Computed values

At the r²SCAN+rVV10 level, Hf2Ge (space group I4/mcm) shows a bulk modulus of 144 GPa.
According to r2SCAN, the (10-1) surface of Sc3MoN4 (space group P2/c) has an ionization energy of 2.81 eV.
According to r2SCAN, a (111)-oriented surface of L12 TaIr3 (remark: on (111), next to Ir) has a barrier to splitting adsorbed CH4 in r2SCAN of 0.69 eV, a barrier to splitting gaseous CH4 in r2SCAN of 0.619 eV and a transition-state energy for splitting CH4 in r2SCAN of 0.62 eV.
At the r2SCAN level, a (110)-oriented surface of ZrAu2Cd (space group No. 225) shows a work function of 4.24 eV.
According to r2SCAN, AgSe2 (space group No. 205) has a formation energy of -0.09 eV/atom.
At the HSE06 level, Ba4SnS5 (space group No. 166) shows a computed least direct gap of 2.47 eV.
At the r²SCAN+D4 level, rhombohedral Bi2Se3 (space group R-3m) shows a bulk modulus of 31 GPa. Experimentally, it has a bulk modulus of 53 GPa (rhombohedral tetradymite, 300 K, high-pressure powder XRD).
According to r2SCAN, Mg3Rh4As (space group No. 139) has a volume of 14.3 Å³/atom.
According to rev-vdW-DF2, Al2GeS (space group I-42d) has a net magnetic moment of 0.00 μB/atom.
According to r²SCAN+rVV10, Cu2MgSnTe4 (space group No. 121) has a computed least direct gap of 0.40 eV.
According to r²SCAN+rVV10, the neutral point defect V_Hg in HgIn2Te (space group No. 166) has a change of the net moment by a vacancy of 0.00 μB.
At the r2SCAN level, Ba24FeSn7O40 (space group C2) shows a bulk modulus of 46 GPa.
According to r2SCAN, a (100)-oriented surface of Ag2ZnGa (space group No. 25) has a surface energy of 0.79 J/m2.
According to r²SCAN+rVV10, BaSi(PO4)2 (space group No. 12) has a shear modulus of 64 GPa and a Young's modulus of 156 GPa.
According to r2SCAN, CuMg2AlSe4 (space group No. 31) (remark: without LO-TO splitting) has a highest zone-center phonon frequency of 364 cm-1.
According to r2SCAN, Fe4Ni5Zn (space group No. 47) has an energy of the cheapest swap of two unlike atoms of 0.23 eV.
At the r2SCAN level, the (010) surface of CrIrO4 (space group Cmmm) shows a surface energy of 1.20 J/m2.
According to r²SCAN+rVV10, LiScSb (space group No. 129) has a bulk modulus of 59 GPa.
At the r2SCAN level, YW15C16 (space group No. 42) shows a computed band gap of 0.00 eV.
At the HSE06 level, NiAl2Se4 (space group No. 164) shows a computed least direct gap of 2.30 eV.
At the r²SCAN+rVV10, with faces that a learned potential relaxed and DFT didn't level, Cu2BeSiTe4 (space group No. 82) shows a formation energy of a 5 nm particle, from slabs that a learned potential relaxed and DFT didn't of -0.069 eV per atom.
At the the study of a defect (r²SCAN, against HSE06's band edges) level, the point defect Co_C in ZnH2C4O4 (space group No. 15) shows a defect's formation energy in mid-gap, under the growth that favours it of 2.06 eV.
According to the study of a defect (r²SCAN+rVV10, against HSE06's band edges), the point defect C_N in S4N2 (space group No. 102) has a defect's formation energy in mid-gap, under the growth that favours it of 0.22 eV.
According to band alignment in G0W0 (on r²SCAN's bands), the (110) surface of Mg2ZnO3 (space group Cmc21) has an ionisation energy by G0W0 of 7.95 eV and an electron affinity by G0W0 at the most stable face of 2.60 eV.
At the RPBE level, a (0001)-oriented surface of CaCu2Si (space group No. 194) shows an adsorption energy of H by RPBE of -0.57 eV, an adsorption energy of OH by RPBE of -2.15 eV and an adsorption energy of H less that of OH by RPBE of 1.58 eV.
At the r2SCAN level, a (20-1)-oriented surface of Cs2Mo3O10 (space group No. 15) shows a surface energy of 0.25 J/m2.
At the r²SCAN+rVV10 level, Co2Ir (space group No. 63) shows a bulk modulus of 253 GPa.
According to r²SCAN+rVV10, KLi2SbS4 (space group No. 121) has a density of 2.68 g/cm³, an energy above competing phases of -12 meV/atom and a cohesive energy of 3.44 eV/atom.
According to r²SCAN+U, Zn3Ni2Mn4O12 (space group No. 15) has a largest atomic moment of 3.34 μB, a magnetisation of 0.54 T and a lead of parallel spins over the best other order of -15 meV per magnetic atom.
According to r²SCAN+D4, the (0001) surface of 1T-TiSeS (space group P3m1) has a surface energy of 0.14 J/m2.
According to r2SCAN, ThSn2 (space group Cmcm) has a bulk modulus of 76 GPa.
According to r2SCAN, ordered Hf0.5Zr0.5Os (space group No. 225) has a shear modulus of 119 GPa and a Young's modulus of 305 GPa.